* WSSe [R3m, #160]: HSE06@PBE calculated bandgap 1.25 eV; vs experimental value: WSSe (R3m): optical gap = 1.84 eV (film, 1 layer, photoluminescence band centre)
* Al4NPAs2 [R3m, #160], under 6 GPa: GFN1-xTB (tight binding) mean atomic volume 18.0 Å³ per atom